First-principles data

formula  space group  case  method  remark  result  experiment
PbPoO3  Cc, #9  -  r²SCAN+rVV10  -  theoretical Eg (direct) 2.90 eV  -
K6MgAu8  Immm, #71  -  r²SCAN+rVV10  -  G-modulus 17 GPa; Young's modulus 46 GPa  -
LiPd3H4  Pbam  (201) surface  DFT (r2SCAN)  -  work function φ 4.79 eV  -
KBaYMoO6  F-43m, #216  temperature: 300  Boltzmann equation in r²SCAN  -  average κL at room temperature (BTE, r2SCAN) 3.06 W/(m·K); worst-direction phonon thermal conductivity kph at room temperature (Boltzmann transport, r2SCAN) 3.06 W/(m·K); lattice thermal conductivity anisotropy ratio κ_max/κ_min at room temperature (BTE, r2SCAN) 1.00; mean relative phonon linewidth at room temperature (BTE, r2SCAN) 3.84 %; relative coherence contribution to the lattice thermal conductivity at room temperature (BTE, r2SCAN) 16.51 %  -
ThP  Fm-3m, #225  -  time-dependent r²SCAN  -  TDDFT principal electron energy-loss peak position 16.6 eV  -
BeSnSb2  I-42d, #122  -  r²SCAN+rVV10  -  lattice thermal conductivity along the most conductive direction at room temperature (BTE, r2SCAN) 20.97 W/(m·K)  -
PbLa2GeMo2O12  C2/c, #15  temperature: 300  Boltzmann equation in PET-MAD, on a structure that the potential relaxed and DFT didn't  -  proportion of lattice thermal conductivity due to interband phonon tunnelling at room temperature (Boltzmann transport, machine-learned interatomic potential) 52.26 %; four-phonon scattering fraction for heat-carrying phonons at room temperature (BTE, MLIP) 14.8 %; MFP below which phonons contribute 50% of κ_lat at room temperature (ML potential, BTE) 1.7 nm; lattice thermal conductivity κa at room temperature (Boltzmann transport, ML potential) 1.02 W/(m·K); lattice thermal conductivity along the b axis at room temperature from the Boltzmann transport equation with a machine-learning potential 0.94 W/(m·K); κL along c at room temperature (MLIP-BTE) 1.06 W/(m·K)  -
MgZr2N3  P-3m1, #164  -  DFT (r2SCAN)  -  K0 210 GPa  -
La3Ti2Ge4N11  P4bm, #100  -  hybrid DFT (HSE06)  -  total magnetic moment per atom 0.00 μB per atom  -
Mg5TaN4  P2/c, #13  -  DFT (PBEsol)  -  G-modulus 50 GPa; Young's modulus 129 GPa  -
TiNb2O  P21/m  -  r²SCAN+rVV10  -  mean atomic volume 14.2 Å3/atom  -
SrGe(BO3)2  R-3, #148  -  G0W0 with spin-orbit coupling  -  theoretical Eg 7.70 eV  -
AgGaGeSe4  I-4  bands: hse06, direction: fastest, kelvin: 300, field: 100, length: 50  ensemble Monte Carlo (on r²SCAN's valleys corrected by HSE06)  -  electron ⟨v⟩ over the first 50 nm travelled at F = 100 kV/cm 1.68 10⁷ cm/s; μe along the field (Monte Carlo) 830 cm²/Vs  -
Tl4TiO4  Pnma  -  r²SCAN+rVV10  -  volumetric mass density 7.43 g cm⁻³; cohesive energy per atom 4.44 eV per atom  -
Au7InGa3Rh3O14  P6_3, #173  -  r²SCAN, from the elastic constants  -  compressional wave speed in the polycrystal 4.83 km s⁻¹; polycrystalline transverse sound velocity 2.24 km s⁻¹; θD from the elastic constants Cij 315 K  -
KBaBiUO7  P2_1/m, #11  -  strained cells' levels (r²SCAN, without spin-orbit coupling)  -  electron deformation potential 1.0 eV  -
CuFeSe2  P-4m2, #115  -  DFT (r2SCAN)  -  mean atomic volume 21.1 Å3/atom  CuFeSe2 (P-42c): volume 21.12 Å³/atom (diffraction)
NaAgSe2  C2/m, #12  -  r²SCAN+rVV10  -  mean atomic volume 25.4 Å3/atom  -
La3Cu3P4  I-43d  -  DFT (PBEsol)  -  volumetric mass density 6.43 g cm⁻³; E_hull (compound itself excluded from the hull) 123 meV/atom  -
Mn5Fe2  Cmmm, #65  -  DFT (r2SCAN)  -  K0 93 GPa  -
Be2Al3BS8  C2  -  DFT (r2SCAN)  -  volumetric mass density 2.44 g cm⁻³; E_hull (compound itself excluded from the hull) 54 meV/atom; cohesive energy per atom 4.49 eV per atom  -
ordered Cs0.5K3.5Br(0001)  R-3m, #166  -  DFT (r2SCAN)  -  surface formation energy 0.11 J/m^2  -
MgCuSn  P-6m2, #187  -  r²SCAN, for the best-conducting or the mean polarisation  above a zero of ε1 at 1.05 eV that is too damped to count  lowest plasmon excitation energy (polarization-averaged or polarized along the best-conducting direction) 13.72 eV  -
Mg2HgTe3  I-4m2, #119  -  DFT (r2SCAN)  -  volumetric mass density 5.09 g cm⁻³; E_hull (compound itself excluded from the hull) 10 meV/atom; cohesive energy per atom 2.55 eV per atom  -